With LDA, we obtain for Zn3SeTe2 [I-4m2, #119] a calculated lowest direct bandgap of 1.046 eV. With GGA-PBEsol, we obtain for ZnMgO2 [R-3m, #166] ((0001)-plane biaxial strain: -3%) a calculated lowest direct bandgap of 3.053 eV. When ZnMgO2 (alloy, P63mc) is measured, the band gap is 4.5 eV (film). Calculations on Pb2SSe [P4/mmm, #123] (at 3 GPa) with GGA-PBE yield a calculated lowest direct bandgap of 0.163 eV. As measured, PbS0.5Se0.5 (alloy, Fm-3m) at ambient pressure has a band gap of 0.33 eV (300 K). Calculations on tetragonal BaTiO3 [P4mm] with GGA-PBE yield a calculated lowest direct bandgap of 2.233 eV. Experimentally, it has a smallest direct gap of 3.05 eV (298 K, optical absorption). With GW (G₀W₀@LDA), we obtain for Mg2BaP2 [P-3m1, #164] (+2.4% equibiaxial strain in (10-10), other strain components zero) a calculated lowest direct bandgap of 2.267 eV. Calculations on SnSi2O6 [C2, #5] ((010)-plane biaxial strain: +1.2%) with GGA-PBE yield a calculated lowest direct bandgap of 3.408 eV. Calculations on HgAgSbS3 [Cc, #9] with HSE06@PBE yield a calculated lowest direct bandgap of 2.322 eV. With HSE06@PBE, we obtain for BiHfSrKO6 [F-43m, #216] (+2.25% equibiaxial strain in (001), other strain components zero) a calculated lowest direct bandgap of 2.865 eV. With vdW-DF-C09, we obtain for 3C-SiC [F-43m, #216] a calculated lowest direct bandgap of 4.498 eV. Measurements on it find a smallest direct gap of 6.0 eV (cubic, 300 K). Calculations on Hf3PbBa2O9 [P4/mmm, #123] (at 4 GPa) with GGA-PBE yield a calculated lowest direct bandgap of 3.530 eV. Calculations on a freestanding sheet of Ga6Te3Se2S (uniaxial Δa/a0 = +1.5%, with a the shortest lattice vector) with PBE0 yield a calculated lowest direct bandgap of 2.407 eV. With HSE, we obtain for alpha-InCuSe2 (ε_[110] = +0.8%, uniaxial) a calculated lowest direct bandgap of 0.743 eV. When unstrained InCuSe2 (chalcopyrite, I-42d) is measured, the band gap is 1.04 eV (300 K). Calculations on InPO4 [P3121] with GGA-PBEsol yield a calculated lowest direct bandgap of 3.221 eV. Calculations on Mg3ZnO4 [Pm-3m] with HSE06@PBE yield a calculated lowest direct bandgap of 4.865 eV. Calculations on ScLaBr4Cl2 [Pm, #6] (ε_[001] = -0.75%, uniaxial) with HSEsol (remark: doubtful: the cell may not be fully relaxed) yield a calculated lowest direct bandgap of 3.577 eV. With HSE06@PBE, we obtain for CdHgI4 [P-4m2] (-0.75% biaxial strain in the (001) plane) a calculated lowest direct bandgap of 2.388 eV.